Simulation summary

Task: estimate the PET-OMat-S+D3(BJ) (machine-learned potential) result for LiAgSe (P21) (remark: doubtful).
Answer: mean atomic volume 18 A^3/atom

Q: What does DFT-PBE give for Sr2AlSbO6 (Fm-3m) (+2.25% uniaxial strain along [110])?
A: The lowest zone-centre optic mode frequency (negative when imaginary) is -104.3 cm-1, the ε_∞ (isotropic average) is 4.033 and the n_avg (long-wavelength limit, mean over directions) is 2.008.

Task: estimate the DFT (LDA) result for GeVCSn (R3m).
Answer: mean atomic volume 17 A^3/atom

Task: estimate the DFT-PBE result for Pt4SiGe3 (Pm) (+0.5% biaxial strain in the (100) plane).
Answer: calculated band gap 0.0 eV

Task: estimate the DFT-PBEsol result for HfZr3Se8 (I-42m).
Answer: calculated band gap 0.5 eV

Task: estimate the PBEsol+D3(BJ) result for α-cesium tin tribromide.
Answer: calculated band gap 0.6 eV

Q: What does DFT-r2SCAN give for tellurium (P3121)?
A: The Voigt–Reuss–Hill shear modulus is 11.36 GPa, the VRH Young's modulus is 27.69 GPa, the elastic stiffness c11 is 20.84 GPa, the elastic stiffness c12 is 5.42 GPa and the elastic stiffness c13 is 16.84 GPa.
In the lab, it shows a shear modulus of 15.7 GPa (291 K), a Young's modulus of 41.3 GPa, a C11 of 32.7 GPa (trigonal, single crystal, constant electric field), a C12 of 9 GPa (single crystal, 293 K, ultrasonic) and a C13 of 26 GPa.

Task: estimate the revPBE result for an ultrathin sheet of WSSe (remark: doubtful).
Answer: IP 5.7 eV

Task: estimate the EAM (force field) result for PtCu2Al3 (Fmm2).
Answer: lowest zone-centre optic mode frequency (negative when imaginary) 63.75 cm-1

Q: What does SevenNet-0 (machine-learned potential) give for cubic ferrosoferric oxide (+1.2% biaxial strain in the (001) plane) (remark: not the ground state)?
A: The energy relative to the unstrained structure is 1.223 meV atom⁻¹ and the mean biaxial stress (tension positive) is 1.468 GPa.

Task: estimate the DFT-PBE result for rock-salt HfN (Fm-3m) (+1.5% biaxial strain in the (001) plane).
Answer: lowest zone-centre optic mode frequency (negative when imaginary) 436.9 cm-1

Task: estimate the r2SCAN+D3(BJ) result for Au5Sn (R32) (remark: doubtful: it includes the strain energy of another functional's geometry).
Answer: E_form 0.0 eV per atom
Experiment gives Au5Sn (R32) a formation enthalpy of -34.8 kJ/mol (ζ′, hcp).

Task: estimate the LDA (VWN) result for black arsenic (+3% uniaxial strain along [001]).
Answer: density of states within about 0.2 eV of the Fermi energy 0.072 states/eV per atom

Task: estimate the SevenNet-0 (machine-learned potential) result for PtCoSi (F-43m).
Answer: E_form -0.5 eV per atom

Task: estimate the rigid-ion Morse (force field) result for ZrO2 (P42/nmc) (-1% uniaxial strain along [110]) (remark: doubtful).
Answer: energy relative to the unstrained structure 2.228 meV atom⁻¹ and tension-positive uniaxial stress -6.502 GPa

Task: estimate the PBE+D3(BJ) result for Sn2S3Se (Pm) (+3% biaxial strain in the (100) plane).
Answer: direction-averaged hole mass m_h (harmonic mean) 0.488 m0, energy relative to the unstrained structure 16.17 meV atom⁻¹ and mean biaxial stress (tension positive) 3.617 GPa

Task: estimate the TPSS result for B2AlP2As (P3m1) (-1.2% uniaxial strain along [0001]).
Answer: energy relative to the unstrained structure 1.965 meV atom⁻¹ and tension-positive uniaxial stress -3.396 GPa

Q: What does DFT-PBE give for MnZnSb2O7 (C2) (+1.6% uniaxial strain along [010])?
A: The a is 6.361 Å, the lattice constant b is 9.822 Å, the length of lattice vector c is 5.334 Å, the theoretical density is 4.764 g/cc, the average nearest-neighbour interatomic distance is 1.961 Å and the shortest Sb nearest-neighbour distance is 1.919 Å.

Task: estimate the revPBE+D3 result for MgZnO2 (R3m) (+1.2% biaxial strain in the (0001) plane).
Answer: mean atomic volume 13 A^3/atom

Q: What does DFT-PBEsol give for BaB2ZrO6 (R-3)?
A: The a is 5.172 Å, the length of lattice vector c is 16.86 Å, the theoretical density is 4.414 g/cc, the average nearest-neighbour interatomic distance is 1.587 Å, the shortest Zr nearest-neighbour distance is 2.080 Å and the longest Zr–neighbour distance in the first coordination sphere is 2.080 Å.

Q: What does PBE0 give for rock-salt SrSe (Fm-3m) (+1.2% uniaxial strain along [001])?
A: The calculated band gap is 4.1 eV.
Experiment gives unstrained SrSe (NaCl type, Fm-3m) an optical gap of 3.73 eV (300 K, absorption edge).

Q: What does DFT-PBEsol give for TaNbP2 (Imm2)?
A: The lowest zone-centre optic mode frequency (negative when imaginary) is 163.7 cm-1.

Task: estimate the DFT-PBE result for KNaTa2O6 (P4/mmm) (+2.4% biaxial strain in the (110) plane).
Answer: energy relative to the unstrained structure 15.87 meV atom⁻¹ and mean biaxial stress (tension positive) 8.186 GPa

Task: estimate the DFT-r2SCAN result for ZrGeSiO6 (P2) (at 10 GPa) (remark: doubtful).
Answer: direction-averaged hole mass m_h (harmonic mean) 2.527 m0

Task: estimate the DFT (LDA) result for V2CN (R-3m).
Answer: density of states within about 0.2 eV of the Fermi energy 0.569 states/eV per atom and average electron speed at the Fermi level 3.632 10⁵ m/s

Q: What does Tersoff (force field) give for SiO2 (P6322) (-1.2% biaxial strain in the (0001) plane)?
A: The energy relative to the unstrained structure is 1.779 meV atom⁻¹ and the mean biaxial stress (tension positive) is -1.455 GPa.

Q: What does DFT-PBEsol give for CuCoAl (Pmmm)?
A: The mean atomic volume is 14 A^3/atom.

Task: estimate the mBJ result for NaLaSn2O6 (Fm-3m) (at 7.5 GPa).
Answer: calculated band gap 3.2 eV

Task: estimate the MACE-MPA-0+D3(BJ) (machine-learned potential) result for BiPTe2 (P3m1) (remark: without LO-TO splitting).
Answer: highest Γ-point phonon frequency 228 cm-1

Q: What does PBEsol0 give for LiNbO3-type lithium tantalate (+2.4% biaxial strain in the (0001) plane)?
A: The calculated minimum vertical band gap is 5.975 eV.
In experiments on unstrained LiTaO3 (R3c), the smallest direct gap is 4.9 eV (298 K).

Task: estimate the HSE06@PBE result for In2GaAlO6 (R3) (+1.5% biaxial strain in the (11-20) plane).
Answer: calculated band gap 3.5 eV

Task: estimate the revPBE result for LuScO2Br2 (P4mm) (-2.4% biaxial strain in the (001) plane).
Answer: calculated band gap 3.7 eV